Calculated properties

MACE-MPA-0 (machine-learned potential) run on W2MoSi6 (Fmmm), (110) surface, 7.9 Å film finished: surface energy per unit area = 2.40 J/m²
HSE06@PBE run on CsAs₄F₁₃ (I4̄), neutral vacancy on the F sublattice (V_F) (site 2 of 4), supercell of 36 atoms (remark: doubtful) finished: calculated widest gap in the density of states around EF = 2.700 eV
DFT (LDA) run on demicheleite-(I) (bismuth sulfide iodide) (Pnma) finished: calculated widest gap in the density of states around EF = 1.520 eV, calculated ε(lowest unoccupied) − ε(highest occupied) = 1.520 eV; vs experiment: optical gap 1.56 eV (light polarised E parallel to c)
PBE0@PBE run on lanthanum yttriate (010) (P2₁/m), 7.5 Å thick film finished: calculated energy band gap = 5.03 eV
DFT-r2SCAN run on CuPt-ordered Ga₂AsSb (112̄0), 8.3 Å thick film (remark: doubtful: it includes the strain energy of another functional's geometry) finished: surface energy per unit area = 0.56 J/m²
DFT-PBEsol run on CdZnSn2O6 (R3), neutral Zn vacancy, 40-atom cell finished: calculated widest gap in the density of states around EF = 1.446 eV, calculated ε(lowest unoccupied) − ε(highest occupied) = 0.000 eV
PET-OMat-S (machine-learned potential) run on Ni₂Fe (I4/mmm) finished: polycrystalline shear modulus in the Voigt-Reuss-Hill approximation = 83.44 GPa, aggregate Young's modulus Y (VRH) = 214.0 GPa, stiffness matrix element C11 = 315.9 GPa, stiffness matrix element C12 = 39.78 GPa, stiffness matrix element C13 = 130.3 GPa, stiffness matrix element C33 = 245.3 GPa
DFT (LDA) run on VSn2S3Se3 (Cm), sheet, 1 layer (remark: doubtful) finished: vacuum work function = 5.79 eV
DFT (LDA) run on NiPtCoFe (Pmmm) finished: electronic density of states near the Fermi level (within about 0.4 eV) = 0.917 states/eV per atom, spin polarisation near the Fermi level = -35.57 %, maximum atom-resolved spin moment = 2.854 Bohr magnetons
DFT-PBE run on chromium(III) oxide chloride (Pmmn), atomically thin sheet, 2-layer finished: me* = 1.03 m0
DFT-PBEsol run on SnC₂Si₂ (Cm) finished: volume = 14.2 Å³ per atom
DFT-HSE06 run on InGaN2 (P-4m2) finished: calculated energy band gap = 1.42 eV; vs experiment: In0.5Ga0.5N (alloy, wurtzite, P63mc): band gap 1.75 eV (film, 295 K, optical absorption)
DFT-PBEsol run on HfZr3O8 (P-42m), neutral Zr interstitial, 24-atom cell finished: calculated widest gap in the density of states around EF = 1.906 eV, calculated ε(lowest unoccupied) − ε(highest occupied) = 1.211 eV
DFT-r2SCAN run on NbTaC₂ (P4/mmm) finished: electronic density of states near the Fermi level (within about 0.4 eV) = 0.325 states/eV per atom
DFT-PBEsol run on RuMnLaSi₂ (100) (I4̄m2), 8.1 Å thick film finished: average nearest-neighbor distance = 2.503 angstrom, geometric slab thickness excluding atomic radii = 6.148 angstrom, shortest interatomic contact = 2.330 angstrom
DFT-PBEsol run on titanium digermanide, slab model of the (010) surface, approx. thickness 11 Å, Al instead of the outermost Ge finished: electronic density of states near the Fermi level (within about 0.2 eV) = 0.696 states/eV per atom
PBE+D3(BJ) run on Cd2BrCl3 (Fmm2) finished: E_mix (ref. CdCl₂ and CdBr₂, both P4̄m2) = 1.565 meV atom⁻¹, harmonic average of the effective mass of holes over crystal directions = 1.196 m0
Stillinger-Weber (force field) run on Hg₄SeTe₃ (Cm) finished: polycrystalline shear modulus in the Voigt-Reuss-Hill approximation = 15.22 GPa, aggregate Young's modulus Y (VRH) = 40.97 GPa, maximum zone-centre phonon frequency ω_max of the modelled cell = 200.2 1/cm, polycrystalline Poisson's ratio ν (Hill average) = 0.346, speed of sound (longitudinal, polycrystalline) = 2.819 km/s, transverse sound velocity vt of the polycrystalline aggregate = 1.368 km/s
DFT-PBEsol run on cubic Laves phase Rh₂Y, neutral vacancy on the Rh sublattice (V_Rh), 24-atom supercell, Rh-rich conditions finished: energy of formation = 2.48 eV
DFT-PBE run on Ti₃HfO₈ (P2/m), N replacing O (N_O) (site 1 of 4), N doping level: 6.25% finished: calculated widest gap in the density of states around EF = 1.681 eV, calculated ε(lowest unoccupied) − ε(highest occupied) = 0.000 eV
DFT-PBE run on MoNbCN (R3m) finished: electronic density of states near the Fermi level (within about 0.4 eV) = 0.422 states/eV per atom
rigid-ion Morse (force field) run on GeSi₃O₈ (C2) finished: volume = 14.5 Å³ per atom
DFT-PBEsol run on Al₂Ga₂InAs₅ (R3m) finished: volume = 24.0 Å³ per atom
PBE+D3(BJ) run on Zn2SnGeO6 (R3), Sb substituting for Ge, 1 in 4 finished: calculated widest gap in the density of states around EF = 0.856 eV, calculated ε(lowest unoccupied) − ε(highest occupied) = 0.000 eV
DFT (LDA) run on R8 germanium, biaxially strained by +2.4% in the (0001) plane finished: electronic density of states near the Fermi level (within about 0.4 eV) = 0.204 states/eV per atom
r2SCAN+rVV10 run on MoWTa₂P₄ (Cm), As replacing P (As_P) (next to 2 Mo and 4 Ta), As doping level: 8.33% finished: electronic density of states near the Fermi level (within about 0.4 eV) = 0.398 states/eV per atom
DFT-r2SCAN run on NbZrC₂ (R3̄m), Sc replacing Zr (Sc_Zr), Sc doping level: 14.3% finished: electronic density of states near the Fermi level (within about 0.4 eV) = 0.285 states/eV per atom
PET-MAD-S 1.6 (machine-learned potential) run on Ba₃Si₄ (P4₂/mnm), neutral vacancy on the Si sublattice (V_Si) (3-fold site), 28-atom supercell, Ba-rich conditions finished: energy of formation = 0.14 eV
DFT-r2SCAN run on WHfO₄ (010) (Cmmm), 10.5 Å thick film (remark: doubtful: it includes the strain energy of another functional's geometry) finished: surface energy per unit area = 0.98 J/m²
revPBE run on NiCoSi₂ (001) (P2₁), 8.9 Å thick film finished: vacuum work function = 4.44 eV
HSE06+D4 run on anhydrous lithium hydroxide (P4/nmm), atomically thin sheet, 2-layer finished: ionisation energy = 6.14 eV
PET-OMAD-S (machine-learned potential) run on Ga₈LaNa (C2/m) finished: heat of formation = -0.31 eV/atom